Simulation summary

[r2SCAN+D3] CeRhAs [Pnma]: B0 = 108 GPa; vs expt.: bulk modulus 70 GPa (250 K, synchrotron powder XRD in a diamond anvil cell to 2.5 GPa)
[LAK, under hydrostatic pressure] scheelite-type barium tungstate: B0 = 67 GPa; vs expt.: bulk modulus 57 GPa (scheelite, powder x-ray diffraction under pressure)
[vdW-DF3-opt2] LaPdBi [F-43m]: B0 = 76 GPa
[r2SCAN+rVV10] ErVO4 [I41/amd]: B0 = 156 GPa; vs expt.: bulk modulus 134 GPa (single crystal, single-crystal XRD in helium)
[HSE06+D3] lanthanum hexaboride [Pm-3m]: B0 = 191 GPa; vs expt.: bulk modulus 170 GPa (single crystal, 200 K, ultrasonic)
[PBEsol+U] rock salt samarium monotelluride [Fm-3m], 4f electrons in the valence: B0 = 37 GPa; vs expt.: bulk modulus 40 GPa (cubic)
[r2SCAN+D3] orthorhombic potassium cyanide [Pmmn]: B0 = 19 GPa; vs expt.: KCN (NaCl type, Fm-3m): bulk modulus 14.3 GPa
[r2SCAN meta-GGA] wulfenite (lead molybdate) [I41/a]: B0 = 75 GPa; vs expt.: bulk modulus 64 GPa (scheelite type, 298 K, K' fixed at 4)
[BLYP] terbium tetraboride [P4/mbm]: B0 = 170 GPa; vs expt.: bulk modulus 176.1 GPa (powder, 295 K, diamond-cell XRD to 10 GPa)
[r2SCAN meta-GGA] Ca2MgSi2O7 [P-421m]: B0 = 97 GPa; vs expt.: bulk modulus 93.5 GPa (powder, synchrotron X-ray diffraction)
[BLYP] boron carbide [Cm]: B0 = 227 GPa; vs expt.: B4C (R-3m): bulk modulus 235 GPa (ambient, ultrasonic)
[r2SCAN, Reuss's bound at 300 K] CuSe3Br [Pmna]: B0 = 14 GPa
[RPBE] η-Ti4Ni2O: B0 = 159 GPa
[r2SCANh] wurtzite zinc sulfide [P63mc]: B0 = 79 GPa; vs expt.: bulk modulus 76 GPa (single crystal)
[HSE06+D3] AlTi4N3 [P63/mmc]: B0 = 243 GPa; vs expt.: bulk modulus 216 GPa (MAX phase)
[LAK, Reuss's bound, as under hydrostatic pressure] alpha-BeH2 [Ibam]: B0 = 24 GPa